The reaction Ti* + 4 F* + 2 Hhfac(g) → Ti vacancy + TiF2(hfac)2(g) + 2 HF(g) at a top Ti atom (originally bonded to 4 O and 2 F) on fluorinated anatase TiO2(101) carrying 10.3 F/nm² (1.16 nm² cell) was studied in HSE06-D3(BJ)//r2SCAN+rVV10 (remark: r2SCAN+rVV10 missed its lab check on which materials etch), where its energy of the overall reaction per atom removed equals 3.68 eV.
a free-standing (110) film of 8 cation layers cut from monoclinic (P21/c) HfO2 (1×2 cell, bare) was studied in one-shot HSE06 on r2SCAN+rVV10 orbitals and geometries (remark: not checked against measurements), where its surface energy (mean of both faces) equals 1.5 J/m^2 and its energy with respect to the bulk monoclinic (P21/c) phase equals 446.1 meV per cation.
The reaction C5H7O2* + H2O → Hacac + OH* at a full inhibitor layer of acetylacetone (enol) (bound by Hacac → C5H7O2* + ½ H2; 3.4 per nm²) on bare TiN(100) (1.78 nm² cell, gas at 10 Pa) was studied in transition-state theory on r2SCAN+rVV10 (remark: this method missed its lab check on layers' densities and losses; no saddle was found), where its log10 of the reaction probability per impingement at T = 250 °C equals -6.1.
Within PBEsol on HSE06 geometries, the point defect O_i in InGaZnO4 (indium gallium zinc oxide) (space group P2/m, monoclinic) (Ga and Zn ordered in rows, charge +1, spin 1/2, about Cs symmetry) (remark: the state is in doubt) is found to have a spin population summed over all Ga atoms of 0.00 electrons, a spin population summed over all In atoms of 0.01 electrons, a spin population summed over all O atoms of 0.98 electrons and a spin population summed over all Zn atoms of 0.01 electrons.
Within transition-state theory on PBE0-D3(BJ), the gas-phase reaction SbMe3 + HF → SbMe2F + CH4 (remark: not checked against measurements; the barrier from the reactants' complex may be much higher) is found to have a log10 of the pseudo-first-order rate coefficient (s⁻¹) at 200 °C under 100 Pa of the co-reactant of -10.1, a log10 of the pseudo-first-order rate coefficient (s⁻¹) at 300 °C under 100 Pa of the co-reactant of -7.8 and a log10 of the pseudo-first-order rate coefficient (s⁻¹) at 400 °C under 100 Pa of the co-reactant of -6.1.
Within DFT-r2SCAN, C_Si–Cu_i in quartz (SiO2) (space group P3221, trigonal) (charge +1, C2 symmetry, local vibrational mode: the 4th highest of 4, in a phonon gap) (remark: its lab check passed, but had no case like this; the structure may be metastable in r2SCAN) is found to have a harmonic isotopic shift Δν relative to ¹²C on ¹³C labeling of the defect's C atom of -17.3 cm⁻¹.
A C atom (in C9H24HfN3; bonded to 2 H, N and C; one of 3 alike) of the adsorbed product of the step N-H* + Hf(NEtMe)4 → N-Hf(NEtMe)3* + HNEtMe on β-Si3N4(0001) slab terminated by 6.0 NH2 and 6.0 NH per square nanometer of surface (coverage 0.67 per nm²) was studied in r2SCAN ΔSCF on r2SCAN+rVV10 geometries (remark: its lab check passed, but had no case like this; the product may have lower forms), where its C 1s XPS peak position on a binding-energy scale zeroed at the adsorbate-free surface's vacuum level and calibrated with one measured line equals 289.44 eV.
Within PBE0-D3(BJ)/SMD//B3LYP-D4, the aqueous cleavage of the Si-O bond of SiF2-O in the ring SiF2O(SiH2O)4 (a cluster model of SiO2) by HF2⁻ (3 further explicit waters, etchant at 1 mol/L, associative path) (remark: this method missed its lab check) is found to have a complexation free energy at 25 °C (reactant complex minus separated reactants) of 27.3 kJ mol⁻¹, a Gibbs free energy of the first transition state (Si-F bond formation) relative to the separated reactants at 25 °C of 34.0 kJ mol⁻¹, a Gibbs free energy of the first intermediate (adduct) relative to the separated reactants at 25 °C of 2.5 kJ mol⁻¹, a Gibbs free energy ΔG at 25 °C of the second transition state, in which the Si–F bond forms and hydrogen is transferred, referenced to infinitely separated reactants of 33.9 kJ mol⁻¹, a Gibbs energy ΔG of the 2nd intermediate (addition complex) relative to the infinitely separated reactants at 25 °C of 8.0 kJ mol⁻¹ and a ΔG(separated reactants → adduct IM3) at 25 °C of 1.3 kJ mol⁻¹.
the reaction Zn(N(CH3)2)(C2H5)* → Zn(N(CH3)2)* + C2H5* on W(110) was studied in r2SCAN+rVV10//rev-vdW-DF2 (remark: this method puts whole depositions too far uphill), where its surface reaction energy ΔE, each adsorbate in its own cell equals -0.85 eV.
Within DFT-r2SCAN, Mo2N (molybdenum nitride) (space group I41/amd, tetragonal) is found to have an enthalpy of formation of -0.3 eV atom⁻¹. Experiment gives Mo2N (I41/amd) a formation enthalpy of -81.89 kJ/mol (powder, 298 K, combustion calorimetry).
the first transition state in the aqueous cleavage of the Si-C bond of Si(OH)3-CH2CH2SiH3 (a cluster model of SiC or SiCO) by OH⁻ (3 further explicit waters, etchant at 1 mol/L, associative path; at this point: Si-O forms) was studied in B3LYP-D4/C-PCM, where its r(Si–C_leaving) equals 1.880 Å, its imaginary frequency (absolute value) equals 192 cm⁻¹, its forming Si–O bond distance equals 2.323 Å and its attack angle relative to the bond to the leaving group equals 85 °.
Within PBEsol on HSE06 geometries, Co on Ga's site in beta-Ga2O3 (space group C2/m) (charge -1, spin 3/2, on the Ga site with 6 O at a mean 2.00 Å, about Cs symmetry, nucleus: O with 3 Ga at 1.84 to 2.03 Å and 1 Co at 2.09 Å, 2.09 Å from the atom with the most spin, mean of 3 alike) (remark: the sign means little, as η is near 1) is found to have a quadrupolar coupling constant χ of oxygen-17 of -3.02 MHz.